First-principles data

According to MACE-MPA-0 (machine-learned potential), Zr2CN (space group No. 12) (-0.8% [010] uniaxial strain) has a volume of 12.6 Å³/atom.
According to DFT (LDA), InTe (space group No. 12) has a bulk modulus of 29 GPa. Experimentally, InTe (I4/mcm) has a bulk modulus of 28.7 GPa (high-pressure diffraction).
At the hybrid DFT (HSE06) level, Sb2Se3 (space group No. 12) shows a calculated band gap of 1.01 eV. In the lab, Sb2Se3 (phase not stated) shows a band gap of 1.2 eV (direct, approximate value).
At the DFT-PBEsol level, Hg6S2Se3Te (space group No. 156) ((0001) biaxial strain, ε = +1%) shows a calculated band gap of 0.00 eV.
According to DFT-PBEsol, CaTiO3 (space group No. 221) (fixed SrTiO3 cell) has a bulk modulus of 159 GPa. As measured, unstrained CaTiO3 (Pnma) has a bulk modulus of 167.1 GPa (polycrystal, pulse-echo ultrasonics).
According to HSE06@PBE, Zr2SiN4 (space group No. 6) has a calculated band gap of 3.24 eV.
At the GFN1-xTB (tight binding) level, rock salt InAs (space group No. 225) ((111)-plane biaxial strain: +1.6%, cell clamped out of plane) (remark: without LO-TO splitting) shows a highest zone-center phonon frequency of 194 cm-1. Experimentally, unstrained InAs (F-43m) has a highest zone-centre phonon of 214.8 cm⁻¹.
According to DFT-PBE, TiCrN2 (space group No. 156) (+1.5% [0001] uniaxial strain) has a mean transverse strain of -0.567 %.
According to DFT-PBE, GeSn2N4 (space group No. 6) (2 GPa) (remark: doubtful) has a hole mass (harmonic mean over directions) of 2.066 m_e.
According to DFT (r2SCAN), RuPd2NiGe2 (space group No. 115) ((001) biaxial strain, ε = +1%) has a density of states within about 0.2 eV of the Fermi level of 0.698 states/eV per atom, an energy relative to the unstrained cell of 1.372 meV/atom and a mean in-plane stress, positive in tension of 1.579 GPa.
According to DFT-PBEsol, Hf8Al4CN3 (space group No. 164) ((0001) biaxial strain, ε = +3%) has a density of states within about 0.4 eV of the Fermi level of 0.331 states/eV per atom and a mean in-plane stress, positive in tension of 8.355 GPa.
According to GFN1-xTB (tight binding), ordered Sn0.2Si0.8C (space group No. 160) ((11-20) biaxial strain, ε = +3.6%) has a hole mass (harmonic mean over directions) of 1.127 m_e, an energy relative to the unstrained cell of 39.02 meV/atom and a mean in-plane stress, positive in tension of 14.18 GPa.